According to DSH+SOC, orthorhombic perovskite YInO$_3$ has a calculated smallest valence-to-conduction band gap at the same k-point of 5.422 eV. At the r2SCAN level, BaLa$_2$Ir (R3m) shows a D(E) averaged from about 0.2 eV below to about 0.2 eV above E$_F$ of 0.945 states/eV per atom, a mean Fermi velocity ⟨v$_F$⟩ of 3.018 10⁵ m/s, a G$_{Hill}$ of 8.98 GPa, a polycrystalline Young's modulus (Hill) of 23.70 GPa, an elastic modulus C$_{11}$ of 47.11 GPa and an elastic modulus C$_{12}$ of 23.33 GPa. According to Stillinger-Weber (force field), ordered Cd$_{0.2}$Hg$_{0.8}$Te (R3m) (remark: without LO-TO splitting) has an ω$_{max}$(Γ) of 198 cm⁻¹. In the lab, Cd0.2Hg0.8Te (alloy, F-43m) shows a highest zone-centre phonon of 152 cm⁻¹ (film, 300 K, far-infrared reflectivity). At the PBEsol level, ordered ZrS$_{0.5}$Se$_{0.5}$Te (Imm2) (remark: without LO-TO splitting) shows an ω$_{max}$(Γ) of 271 cm⁻¹. At the WC level, NbIrRhPt (Pmmm) shows a D(E) averaged from about 0.2 eV below to about 0.2 eV above E$_F$ of 0.602 states/eV per atom and a mean Fermi velocity ⟨v$_F$⟩ of 4.189 10⁵ m/s. At the revTPSS level, Ca$_5$Pd (P$\bar{6}$2m) shows a volume of 32.8 Å3/atom. At the PBEsol level, WTi$_3$N$_4$ (P3m1) shows a crystal density of 6.756 g/cm^3, a nearest-neighbor distance averaged over all atoms of 1.933 Å, an a of 3.138 Å, a cell length c of 11.05 Å and an average Ti-site bond length (4 nearest neighbors) of 1.947 Å. At the LDA level, ScGeSe$_3$ (R$\bar{3}$) shows a formation energy from the elements of -0.99 eV atom⁻¹. At the r2SCAN level, ordered Mg$_{0.5}$Cd$_{0.5}$S$_{0.5}$Te$_{0.5}$ (P3m1) (uniaxial [0001] strain of +1%, laterally clamped) shows a minimum optical phonon frequency ω$_{min}$ at the Γ point (imaginary modes negative) of 42.72 cm⁻¹. According to GAM, HfSiO$_4$ (P6$_3$mc) has a volume of 22.9 Å3/atom. Experimentally, HfSiO4 (I41/amd) has a volume of 10.73 Å³/atom (diffraction). At the vdW-DF-cx level, Pt2AuCu5 (I4/mmm) (remark: doubtful: it includes the strain energy of another functional's geometry) shows a formation energy from the elements of -0.10 eV atom⁻¹. According to sX-LDA, Al$_3$B$_4$N$_7$ (R3m) (under an applied pressure of 5 GPa) has a calculated smallest valence-to-conduction band gap at the same k-point of 5.175 eV. According to vdW-DF-cx, ordered Ta$_{0.5}$Nb$_{0.5}$Co$_3$ (Fm$\bar{3}$m) has a VRH Poisson's ratio of 0.262, a speed of sound (longitudinal, polycrystalline) of 6.429 km s⁻¹, a transverse wave speed c$_T$ in a polycrystalline solid of 3.650 km s⁻¹ and a θ$_D$^el of 533.9 K. At the r2SCAN+rVV10 level, Ta2V3Ni (R-3m) shows a D(E) averaged from about 0.2 eV below to about 0.2 eV above E$_F$ of 1.077 states/eV per atom. According to BEEF-vdW, ordered In$_{0.5}$Al$_{0.5}$P$_{0.5}$As$_{0.5}$ (Pmm2) has a volume of 25.0 Å3/atom. According to mTASK, BaSr2As2 (P-3m1) has a m$_e$* of 0.79 m_e. At the WC level, MgTi (P$\bar{6}$m2) shows a D(E) averaged from about 0.2 eV below to about 0.2 eV above E$_F$ of 0.808 states/eV per atom. At the PBEsol level, MoP$_2$ (C2/m) shows a θ$_D$^el of 617.6 K. According to r2SCAN, ZrTi$_2$N$_3$ (P$\bar{6}$m2) has a D(E) averaged from about 0.4 eV below to about 0.4 eV above E$_F$ of 0.339 states/eV per atom. According to LDA, LaPd2Al3 (P6/mmm) has a D(E) averaged from about 0.2 eV below to about 0.2 eV above E$_F$ of 0.469 states/eV per atom. According to r2SCAN, V$_4$N$_2$PAs (P$\bar{6}$m2) has a ρ$_{ab}$ (phonon-limited, 300 K) of 53.61 μΩ cm, a c-axis ρ$_e$-ph at room temperature of 68.38 μΩ cm, an electron-phonon coupling constant λ of 0.901 and an electronic mean free path at room temperature of 2.119 nm. At the r2SCAN level, Cd$_2$ZnS$_2$Te (P3m1) shows a volume of 26.4 Å3/atom. At the r2SCAN level, Ti$_2$TaSi$_3$ (Pmmm) (remark: doubtful) shows an isotropically averaged Drude plasma energy of 6.098 eV. At the r2SCAN level, famatinite In$_{0.25}$Ga$_{0.75}$As (under an applied pressure of 3 GPa) shows a calculated band gap of 0.92 eV. In experiments on In0.25Ga0.75As (alloy, F-43m), the band gap is 1.18 eV (film, strained on GaAs, optical measurement). According to r2SCAN, LaRh2Zn3 (P6/mmm) (-1% uniaxial strain along [1-100]) has an average lateral strain of 0.357 %. According to r2SCAN+D3(BJ), TiVS$_4$ (P2/m) has a compression modulus of 43 GPa. At the PET-MAD-S 1.6 (machine-learned potential) level, RbLiTeCl$_6$ (P312) shows a minimum optical phonon frequency ω$_{min}$ at the Γ point (imaginary modes negative) of 50.26 cm⁻¹. According to PBEsol, Sn$_2$TaNbO$_7$ (Cm) (+2% axial strain in the [001] direction) has a volume of 13.9 Å3/atom. According to HSE06, tetragonal CsZn4BiAs2 (P4/mmm, tetragonal) (+2% uniaxial strain along [001]) has a volume of 26.3 Å3/atom. At the WC level, Pd$_3$Zn (Pm$\bar{3}$m) (ε$_{biax}$ = +0.75% in the (001) plane) shows a volume of 14.3 Å3/atom. At the RS-DDH level, weberite-type La3TaO7 (Cmcm) (-0.5% uniaxial strain along [100]) shows a calculated smallest valence-to-conduction band gap at the same k-point of 5.681 eV. As measured, unstrained La3TaO7 (orthorhombic weberite, Cmcm) has a band gap of 4.6 eV. According to MACE-MPA-0 (machine-learned potential), SrPbO2 (Pmmn) (remark: doubtful: it relaxed to a cell whose proportions differ from the given one's by over 8%; without LO-TO splitting) has an ω$_{max}$(Γ) of 589 cm⁻¹.